First-principles data

crystal & space group & system & theory & result & lab value \\
\hline
MgHg4STe4 & I-4m2 & +0.75% biaxial strain in the (001) plane & GGA-PBEsol & lowest zone-center optical phonon frequency (negative if imaginary) 14.73 1/cm & - \\
WHfTaC$_{3}$ & Imm2, no. 44 & - & PET-OMAD-S (machine-learned potential) & lowest zone-center optical phonon frequency (negative if imaginary) 62.50 1/cm & - \\
delafossite copper(I) aluminate & R$\bar{3}$m, no. 166 & biaxial ε$_{∥}$ = +1%, (10$\bar{1}$0) plane & GGA-PBEsol & lowest zone-center optical phonon frequency (negative if imaginary) 152.7 1/cm; relative permittivity ε$_{r}$ (electronic contribution, averaged over directions) 5.656; directionally averaged long-wavelength refractive index 2.378 & unstrained CuAlO2 (R-3m): electronic permittivity 3.6 (single crystal, along c, refractive index from interference fringes) \\
YGe$_{3}$ & Cmcm, no. 63 & +2% uniaxial strain parallel to [010] & GGA-PBEsol & lowest zone-center optical phonon frequency (negative if imaginary) 60.92 1/cm & - \\
CGe2Si5 & I-42m & +0.75% shear strain between [110] and [001] & HSE06 hybrid DFT & lowest zone-center optical phonon frequency (negative if imaginary) 155.5 1/cm & - \\
SrPbSSe & P4/mmm, no. 123 & - & PET-OMat-S (machine-learned potential) & lowest zone-center optical phonon frequency (negative if imaginary) -55.04 1/cm & - \\
CdHgZn6S8 & P3m1 & - & GGA-PBEsol & lowest zone-center optical phonon frequency (negative if imaginary) 20.44 1/cm & - \\
Ag2In2Se3S & Pm & -1% uniaxial strain along [010] & GGA-PBEsol & lowest zone-center optical phonon frequency (negative if imaginary) 19.83 1/cm & - \\